Measurements on InP (sphalerite, F-43m) find a band gap of 1.35 eV (at Γ). We ran SCAN on CsCl-type InP and found that its calculated band gap is 0.00 eV. We ran HSEsol on URhGa5 (P4/mmm) and found that its calculated band gap is 0.00 eV. When PoSe2 (R-3m) is calculated with rev-vdW-DF2, the calculated band gap is 0.20 eV. When TaF4 (I4/mmm) is calculated with rVV10, the calculated band gap is 0.00 eV. When HfZrTiO6 (I4mm) is calculated with hybrid DFT (HSE06), the calculated band gap is 2.89 eV. When C7H7Cl2CuN7 (P-1) (at 3 GPa) is calculated with PBEsol+SOC, the calculated band gap is 0.44 eV. We ran vdW-DF-C09 on MgCdSSe (R3m) and found that its calculated band gap is 1.31 eV. We ran DFT (PBEsol) on PbZnSe2 (I-42d) (remark: doubtful: it relaxed to a cell whose proportions differ from the given one's by over 8%) and found that its calculated band gap is 0.76 eV. In experiments on CdSnO3 (R-3), the band gap is 3.07 eV (ilmenite). We ran M08-SO on ilmenite CdSnO3 and found that its calculated band gap is 5.63 eV. Experimentally, HgBi2S4 (C2/m) has a band gap of 1.41 eV (powder, diffuse reflectance). We ran hybrid DFT (HSE06) on grumiplucite (HgBi2S4) and found that its calculated band gap is 2.06 eV. When RbCdSbCl6 (P312) is calculated with ωB97X, the calculated band gap is 8.76 eV. Measurements on LaVO4 (monoclinic monazite, P21/c) find a band gap of 3.5 eV (powder). When LaVO4 (I41/a) is calculated with revPBE0, the calculated band gap is 5.53 eV. When ZrCo5 (F-43m) (-1.2% uniaxial strain along [111]) is calculated with DFT (r2SCAN), the calculated band gap is 0.00 eV. We ran DFT (r2SCAN) on Mg4Hg2STe5 (P3m1) (at 3 GPa) and found that its calculated band gap is 0.00 eV. When HgFeRh4Al2 (P4/mmm) is calculated with r²SCAN+rVV10, the calculated band gap is 0.00 eV. We ran hybrid DFT (HSE06) on Mg4AuCu2Al (C2/m) (+1.5% shear strain between [100] and [010]) and found that its calculated band gap is 0.00 eV.